Formula & Space group & Case & experiment & Functional & Mean atomic volume [A^3/atom] \\
\hline
Lu$_4$N$_3$Sn & P6$_3$/mmc & - & - & DFT (r2SCAN) & 16.0 \\
rock salt hafnium nitride & - & without spin polarization & HfN (Fm-3m): volume 11.53 Å³/atom (diffraction) & r2SCAN+rVV10 & 11.5 \\
NaZnAs & P4/nmm & - & - & hybrid DFT (HSE06) & 20.5 \\
Bi3InSn2Se8 & C2/m & - & - & r2SCAN+rVV10 & 27.6 \\
AsInSe & Pnma & - & - & vdW-DF3-opt2 & 26.6 \\
InPt & P6$_3$/mmc & - & - & DFT (r2SCAN) & 20.3 \\
Mg$_4$SSe$_3$ & R3m & - & - & hybrid DFT (HSE06) & 25.5 \\
Ba$_2$MnO$_3$ & C2/c & - & Ba2MnO3 (Cc): volume 17.88 Å³/atom (diffraction) & DFT (r2SCAN) & 17.4 \\
delta-gallium selenide & - & - & volume 24.41 Å³/atom (diffraction) & r2SCAN+D4 & 24.7 \\
α-molybdenum digermanide & - & - & volume 15.65 Å³/atom (diffraction) & DFT (r2SCAN) & 15.7 \\
Ni$_3$O$_8$ & R$\bar{3}$ & - & - & DFT (r2SCAN) & 9.1 \\
BaSeO$_3$ (barium selenite) & P2$_1$/m & - & - & hybrid DFT (HSE06) & 17.7 \\
BaCd$_2$Sb$_2$ & P$\bar{3}$m1 & - & - & r2SCAN+rVV10 & 32.1 \\
F$_6$PdZr & R$\bar{3}$ & - & - & DFT (r2SCAN) & 15.4 \\
Mn$_2$O$_8$V$_3$ & C2/m & - & - & hybrid DFT (HSE06) & 10.9 \\
GeHf$_2$ & I4/mcm & - & - & DFT (r2SCAN) & 19.1 \\
CrGa$_4$ & Im$\bar{3}$m & - & - & DFT (r2SCAN) & 17.6 \\
Ti2InC & P63/mmc & - & - & r2SCAN+rVV10 & 14.9 \\
Ir$_3$Zn & Imm2 & - & - & DFT (PBEsol) & 13.9 \\
DyTh$_2$ & P$\bar{3}$m1 & - & - & DFT (r2SCAN) & 32.1 \\
Ag$_8$Hg$_4$MoSe$_{16}$Sn$_3$ & Cm & - & - & r2SCAN+rVV10 & 27.3 \\
PdZn$_4$ & I4/m & - & - & DFT (r2SCAN) & 13.9 \\
AgAs$_7$In$_{32}$P$_{24}$ & Cmm2 & - & - & r2SCAN+rVV10 & 26.1 \\
Hf$_3$IrN & Cmcm & - & - & DFT (r2SCAN) & 16.2 \\
MoO$_4$Sc & C2/m & - & - & DFT (r2SCAN) & 11.5 \\
SSbSc$_2$ & R$\bar{3}$m & - & - & r2SCAN+rVV10 & 21.1 \\
Ba$_2$S$_2$Se$_2$Si & P2$_1$/m & - & - & DFT (r2SCAN) & 29.1 \\
F$_5$NaSn & C2/c & - & - & DFT (r2SCAN) & 15.5 \\
BiTi2O6 & P-31m & - & - & DFT (r2SCAN) & 11.8 \\
MgRuGe & P4/nmm & - & - & DFT (r2SCAN) & 17.2 \\
BiS$_2$Sc$_4$ & Pnma & - & - & DFT (LDA) & 19.5 \\
BCo$_2$Fe$_2$Sm & Cmm2 & - & - & DFT (r2SCAN) & 13.1 \\